DFT results

## rock-salt YN
LAK results
volume: 15.1 Å³ per atom
lab value: volume 14.65 Å³/atom (diffraction)

## GeZr$_3$O$_8$ in C222
MACE-MPA-0+D3(BJ) (machine-learned potential) results
lowest optical phonon at the zone centre (negative if imaginary): 81.44 cm⁻¹